Calculated properties

AlInB6N6P2 (space group C2) by rev-vdW-DF2 → volume per atom 22.6 A^3/atom
Hf$_{2}$AlSi$_{2}$(100) surface (space group Immm), 5.7 Å slab by r2SCAN+rVV10+SOC → workfunction 4.45 eV
WMo$_{2}$O$_{6}$(100) surface (space group P4$_{2}$/mnm), 4.9 Å slab by r²SCAN → DOS near E$_{F}$ (about ±0.2 eV) 0.528 states/eV per atom
Ti$_{2}$SiMoC$_{4}$ (space group P3m1) by r2SCAN+SOC → DOS near E$_{F}$ (about ±0.4 eV) 0.373 states/eV per atom
Cd$_{2}$ZnS$_{2}$Te(010) surface (space group Cm), 6.2 Å slab by BEEF-vdW → calculated VBM–CBM gap 1.75 eV
TaW$_{3}$MoN$_{5}$ (space group P3m1), Cl substituting for N (site 1 of 5), 1 out of 20 by HSE06 → DOS near E$_{F}$ (about ±0.4 eV) 0.321 states/eV per atom
Ta3Nb2W5 (space group P2/m), neutral Nb-on-W antisite (next to 2 Nb, 2 Ta and 4 W), 40-atom cell by HISS → DOS near E$_{F}$ (about ±0.4 eV) 0.683 states/eV per atom
In$_{2}$Al$_{3}$P$_{2}$As$_{3}$(100) surface (space group C2), 4.5 Å slab by r²SCAN (remark: doubtful: the gap is so narrow that the bands may be crossed or inverted) → calculated E$_{g}$^dir 0.663 eV
La2Pd4As3P (space group P-4m2), Ag substituting for Pd (site 1 of 3), 1 in 16 by GGA-PBEsol → DOS near E$_{F}$ (about ±0.4 eV) 0.359 states/eV per atom
Ba$_{2}$ZrSnO$_{6}$ (space group I4/mmm), H substituting for O, 1 out of 18 by r²SCAN → M$_{tot}$ per cell 1 Bohr magnetons, highest spin moment of any atom 0.168 Bohr magnetons
Rb2Mo3As3 (space group P-6m2), K substituting for Rb (site 1 of 2), 1 in 8 by PET-OMat-S (machine-learned potential) → energy of substitution 0.05 eV
Mn$_{3}$Fe$_{8}$Si$_{5}$ (space group Pm$\bar{3}$m) by GGA-PBEsol → B$_{0}$ 264 GPa
LaCoPO(100) surface (space group P4/nmm), 9.7 Å slab by LDA → calculated VBM–CBM gap 0.00 eV [experimental value: bulk LaCoPO (P4/nmm): band gap = 0 eV (metallic, no gap)]
Pd$_{8}$Au$_{3}$, (100) thin film, ~8 Å slab cut parallel to {510} of the cubic parent structure, with Ni occupying the outermost Pd sites by HSEsol (remark: doubtful) → workfunction 4.89 eV
Zr$_{4}$AgZn(101) surface (space group P4/mmm), 9.4 Å slab by r2SCAN+SOC → surface energy per unit area 1.90 J/m2
Sr$_{2}$TiTaO$_{6}$ (space group Fm$\bar{3}$m), Sc substituting for Sr, 1 out of 8 by HSE06 (remark: doubtful: it includes the strain energy of another functional's geometry) → energy of substitution 3.25 eV
Al$_{3}$GaGe$_{4}$O$_{14}$ (space group P1) by r²SCAN → electron band mass 0.38 m₀
H2Cu3O2F4 (space group P21/c), neutral Cu vacancy (site 2 of 2), 44-atom cell, from the pure elements by HSE06 (remark: not the ground state; doubtful: it includes the strain energy of another functional's geometry) → defect formation energy 5.23 eV
Cu$_{4}$SiGeSe$_{6}$ (space group Cm) by GGA-PBEsol → formation energy per atom -0.24 eV/atom
Ca$_{6}$ZnAl(100) surface (space group I4/mmm), 7.9 Å slab by HSE06 → workfunction 2.99 eV
Ru2Pt5AgAl7 (space group Cm), neutral Pt vacancy (site 5 of 5), 45-atom cell by AM05 → DOS near E$_{F}$ (about ±0.4 eV) 0.479 states/eV per atom
Pt5Se9Te (space group P3m1) by r2SCAN+D3(BJ) → DOS near E$_{F}$ (about ±0.4 eV) 0.241 states/eV per atom
NbRh (space group Pmma), Ti substituting for Nb (site 2 of 2), 1 out of 12 by SCAN+rVV10 (remark: doubtful: it includes the strain energy of another functional's geometry) → energy of substitution -0.84 eV
Li$_{2}$ThTl$_{2}$S$_{4}$ (space group C2/m), Bi substituting for S (next to 1 Li), 1 out of 16 by GAM → M$_{tot}$ per cell 1.004 Bohr magnetons, highest spin moment of any atom 0.286 Bohr magnetons